Nb$_2$NiO$_9$Pb$_3$ [Cm] / r²SCAN / maximum local spin moment: 1.690 μB
B1 titanium carbide, ε_[001] = -1%, uniaxial / PBEsol / density: 5.041 g cm⁻³ / average distance from each atom to its closest neighbor: 2.127 Å / min. Ti–1NN distance: 2.127 Å / longest Ti–neighbour distance in the first coordination sphere: 2.153 Å / mean strain normal to the load axis: 0.188 %; vs expt.: unstrained TiC (Fm-3m): density = 4.9 g/cm³ (fibre)
Se$_4$SnV [P$\bar{3}$m1], +1.2% shear deformation between [1$\bar{1}$00] and [0001] / PBE+D3(BJ) / average distance from each atom to its closest neighbor: 2.612 Å / min. Se–1NN distance: 2.544 Å / longest Se–neighbour distance in the first coordination sphere: 2.687 Å
lutetium tantalate (LuTaO$_4$) [I$\bar{4}$m2] / PBE / V/N: 14.4 Å³/atom; vs expt.: LuTaO4 (P2/c): volume = 11.92 Å³/atom (diffraction)
bismuth niobate (BiNbO$_4$) [P$\bar{4}$m2] / PBE / theoretical direct band gap: 0.908 eV; vs expt.: BiNbO4 (P-1): band gap = 3.36 eV (powder, diffuse reflectance)
TaW$_3$ [Ama2], ε_[001] = +1.5%, uniaxial / PBE / cell parameter a: 5.119 Å / lattice constant b: 7.192 Å / lattice parameter c: 7.369 Å / density: 17.93 g cm⁻³ / average distance from each atom to its closest neighbor: 2.631 Å / min. W–1NN distance: 2.559 Å
SrCaF4 [R-3m] / GW (G₀W₀@PBE) / theoretical band gap: 10.26 eV
Al$_3$CuNb$_2$Ru$_4$ [Amm2], +0.8% (010) biaxial strain / r²SCAN / cell parameter a: 3.113 Å / lattice constant b: 4.242 Å / lattice parameter c: 21.86 Å / density: 8.449 g cm⁻³ / average distance from each atom to its closest neighbor: 2.599 Å / min. Ru–1NN distance: 2.588 Å
F$_4$NaTl [R$\bar{3}$m] / GW (G₀W₀@PBE) / theoretical band gap: 5.31 eV
GeO$_8$SiZr$_2$ [Cmmm] / PBE / density: 5.174 g cm⁻³ / average distance from each atom to its closest neighbor: 1.892 Å / cell parameter a: 6.507 Å / lattice constant b: 6.670 Å / lattice parameter c: 6.080 Å / average Zr-site bond length (6 nearest neighbors): 2.091 Å
Mo3S5Te, sheet / PBEsol (remark: doubtful) / IP: 5.29 eV
Ni3Au [Pm-3m] / PBEsol (remark: without LO-TO splitting) / highest-frequency Γ mode without LO–TO splitting: 256 cm-1
Mo$_2$Se$_3$Te [P$\bar{3}$m1] / optB88-vdW / formation enthalpy: -0.51 eV per atom
aluminum oxide (Al$_2$O$_3$) [P$\bar{3}$m1] / PBEsol (remark: without LO-TO splitting) / highest-frequency Γ mode without LO–TO splitting: 714 cm-1; vs expt.: Al2O3 (corundum, R-3c): highest zone-centre phonon = 751 cm⁻¹ (ceramic, Raman backscattering)
Ga$_4$S$_2$SeTe [P3m1], -2.4% (0001) biaxial strain / PBE+D3(BJ) / E$_{strain}$: 10.68 meV atom⁻¹ / average in-plane normal stress (+ tensile, − compressive): -2.953 GPa
Fe$_2$Ni [P$\bar{3}$m1], -2% (0001) biaxial strain / PBE / cell parameter a: 2.471 Å / lattice parameter c: 6.339 Å / density: 8.440 g cm⁻³ / average distance from each atom to its closest neighbor: 2.471 Å / min. Ni–1NN distance: 2.471 Å / longest Ni–neighbour distance in the first coordination sphere: 2.523 Å